DFT results

## ScNi (Pm-3m)
B3LYP results
energy of formation: -0.60 eV/atom
experimental value: formation enthalpy -89.3 kJ/mol (give or take 0.024, by direct synthesis calorimetry)

## sinoite (Si₂ON₂)
DFT (PBEsol) results
bulk modulus: 125 GPa

## Ba3Er2P4S16 (Pbcn)
PBE+D3 results
volume: 24.1 Å³/atom
experimental value: volume 24.56 Å³/atom (293 K, diffraction)

## α-NiS (P63/mmc)
revTPSS results
lattice constant a: 3.443 Å
lattice constant c: 5.220 Å
experimental value: a = 3.439, c = 5.348 Å (NiAs type)

## monoclinic ZrO₂
vdW-DF2 results
isotropic shear modulus: 80.4 GPa
isotropic Young's modulus: 210 GPa
isotropic Poisson's ratio: 0.305
elastic constant C11: 306 GPa
elastic constant C12: 142 GPa
elastic constant C13: 96.2 GPa
experimental value: shear modulus 96 GPa (monoclinic, polycrystal, 298 K), Young's modulus 245 GPa (monoclinic), Poisson's ratio 0.3 (monoclinic, ceramic)

## Tl₆SI₄ (P4/mnc), on the r2SCAN+rVV10 structure
G₀W₀@r²SCAN results
theoretical band gap: 2.61 eV
experimental value: band gap 2.04 eV

## VCo₃ (P6₃/mmc)
HSEsol results
spin moment of V: 2.14 μB
spin moment of Co: 1.95 μB

## Fe2CoGa (F-43m)
revPBE+D3 results
energy of formation: -0.20 eV/atom

## monticellite (CaMgSiO₄) (Pnma)
B3LYP results
bulk modulus: 104 GPa
experimental value: bulk modulus 113 GPa (olivine, single crystal, 300 K, isothermal, K' fixed at 4, natural sample with minor Fe, high-pressure X-ray diffraction)

## Ba₃Gd₂P₄S₁₆ (Pbcn)
revPBE results
remark: in its own antiferromagnetic order
net moment: 0.00 μB/atom

## B6O (R-3m)
AM05 results
bulk modulus: 232 GPa
experimental value: bulk modulus 223 GPa (ceramic, 298 K, with <1% boron, extrapolated to zero porosity)

## Th₂S₃ (Pnma)
r²SCANh results
lattice constant a: 10.852 Å
lattice constant b: 3.935 Å
lattice constant c: 10.986 Å
experimental value: a = 10.99, b = 3.96, c = 10.85 Å (diffraction, on the paper's own axes)